First-principles data

1. chalcopyrite copper thiogallate: vdW-DF-cx bulk modulus 84 GPa [measured: bulk modulus = 96 GPa]
2. intermetallic Pd$_2$Al in Pnma: vdW-DF2 lattice constant a 5.858 Å, lattice constant b 4.128 Å, lattice constant c 7.986 Å
3. orthorhombic osmium diboride: SCAN isotropic shear modulus 177 GPa, isotropic Young's modulus 451 GPa, isotropic Poisson's ratio 0.273, elastic constant C11 578 GPa, elastic constant C12 184 GPa, elastic constant C13 136 GPa [measured: Young's modulus = 410 GPa]
4. rock salt nickelous oxide: RPBE formation energy -0.52 eV/atom [measured: formation enthalpy = -59.3 kcal/mol, or -1.29 eV/atom (298 K)]
5. magnetite (Fe3O4) in Fd-3m: vdW-DF3-opt2 magnetic moment 0.57 μB/atom [measured: saturation moment per atom = 0.586 μB (approximate)]
6. BaGa$_2$Ge$_2$O$_8$ in P2$_1$/c: r²SCAN lattice constant a 8.794 Å, lattice constant b 9.954 Å, lattice constant c 9.372 Å, cell angle β 90.32 degrees
7. distorted-rutile niobium(IV) oxide in I4$_1$/a: revPBE+D3 (remark: of the electrons alone, at long wavelengths) refractive index 3.54, birefringence 0.256
8. rock-salt LaN in Fm-3m: revTPSS longitudinal speed of sound 5.67 km/s, transverse speed of sound 3.22 km/s, Debye temperature 402 K [measured: Debye temperature = 300 K (calorimetric)]
9. rock salt europium monoselenide: LDA elastic constant C33 159 GPa, elastic constant C44 24.9 GPa, elastic constant C66 24.9 GPa [measured: C44 = 22.8 GPa (cubic, 77 K)]
10. half-Heusler titanium cobalt antimonide: PBE+U longitudinal speed of sound 5.74 km/s, transverse speed of sound 3.21 km/s, Debye temperature 413 K [measured: longitudinal speed of sound = 5.691 km/s (half-Heusler, ceramic), transverse speed of sound = 3.23 km/s (half-Heusler, ceramic), Debye temperature = 416 K (polycrystal, from elastic constants, from speeds of sound)]
11. cesium yttrium cadmium selenide CsYCdSe$_3$ in Cmcm: r2SCANh volume 32.0 Å³/atom [measured: volume = 30.91 Å³/atom (153 K, diffraction)]
12. bertrandite (Be$_4$Si$_2$O$_7$(OH)$_2$): SCAN bulk modulus 66 GPa [measured: bulk modulus = 70 GPa (bertrandite, single crystal, isothermal, static compression)]